First-principles data

formula; space group; case; method; result; experiment
CrAuSe2; R3m, rhombohedral; -; r2SCAN+rVV10; net magnetic moment μ 0.00 μB per atom; -
RbHgCl3; P4/mmm; -; DD-r2SCANH with spin-orbit coupling; offset of the lowest direct gap above the band gap computed with DD-r²SCANH 1.31 eV; -
Pb2RbClF4; P4mm, tetragonal; -; HSEsol; computed Eg 4.68 eV; -
SrP2O6; C2; -; PET-MAD, harmonic, on a structure that the potential relaxed and DFT didn't; "lowest Γ-point optical phonon frequency from a machine-learned potential (negative if imaginary) 79 cm^-1; highest zone-centre mode wavenumber from an ML force field neglecting LO/TO splitting 1239 cm^-1; lowest vibrational wavenumber among modes that double the unit cell (machine-learned force field, negative when imaginary) 15 cm^-1; highest phonon frequency from a machine-learned interatomic potential 1300 cm^-1"; -
alpha-LiIO3; -; -; DFT-r2SCAN; "modulus of elasticity in shear 23.9 GPa; elastic modulus 59 GPa"; shear modulus 22.4 GPa, Young's modulus 55 GPa
ZnLiPS4; I-4, tetragonal; -; r2SCANh; computed Eg 3.79 eV; band gap 3.38 eV (powder, optical gap)
Pb2Tl2Te3; I2_13, cubic; -; r2SCAN+rVV10; average volume per atom 33.6 A^3/atom; -
VO2H; Pmn2_1, orthorhombic; -; r2SCAN+U+rVV10; ρ 4.25 g/cc; VO2H (montroseite, Pnma): density 4 g/cm³
KGeCl3; P2_1/m, monoclinic; gap: G0W0, wavelength: 589, thickness: 500; an independent-particle absorption spectrum (r2SCAN, shifted to G0W0's gap); "computed optical absorption edge minus bandgap 0.02 eV; real refractive index (589 nm) 1.73; optical birefringence at 589 nm 0.082"; -
CdCsI3; R-3m, rhombohedral; -; r2SCAN+rVV10; formation energy per atom -1.14 eV atom⁻¹; -
NaGe; C2/c, monoclinic; start: r²SCAN; G₀W₀@r2SCAN; "minimum direct gap from r²SCAN-based G₀W₀ 1.70 eV; G₀W₀/r²SCAN gap difference Eg(direct) − Eg(fundamental) 0.19 eV"; -
NiZrF6; Fm-3m; -; DFT-PBE; incompressibility 82 GPa; -